Simulation summary

formula  symmetry  case  theory  result  experiment
MgZn2O3 (010)  Imm2  4.8 Å film  DFT-PBEsol  theoretical VBM–CBM gap 1.89 eV  MgZn2O3 (alloy, P63mc): band gap = 3.99 eV (film, optical transmission)
Sr2CaO3  P-3m1  substitutional nitrogen on the oxygen site (next to 3 Ca and 3 Sr), under -2.4% of biaxial strain in the (0001) plane ({111} on the underlying cubic axes), 1 in 12  PBE+D3  largest local spin magnetic moment μ_spin 0.892 μB  -
TiSnS3Se  P3m1  substitutional vanadium on the tin site, 1 in 4  PBE+D3(BJ)  cell length a 3.520 Å; unit cell dimension c 11.51 Å; average distance from the dopant site to its 6 nearest neighbors 2.403 Å; relative change in volume per atom -3.021 %  -
AgCuAs2S2  Pmn21  -  DFT-PBEsol  V/N 20.8 Å3/atom  -
PdPt3Ge2Si2  Pm  -  PET-MAD-S 1.6 (machine-learned potential)  B0 152 GPa  -
Hf2Zr3S10  C2/m  -  PET-OMAD-S+D3(BJ) (machine-learned potential)  frequency of the lowest Γ-point optical mode (negative values denote imaginary frequencies) 60.48 cm⁻¹  -
ZnTe  F-43m  -  DFT-PBEsol  V/N 27.9 Å3/atom  volume = 28.08 Å³/atom (diffraction)
Nb3AsP2  Cm  -  DFT-PBEsol  electronic DOS in a window of about ±0.4 eV centered on the Fermi energy 0.267 states/eV per atom  -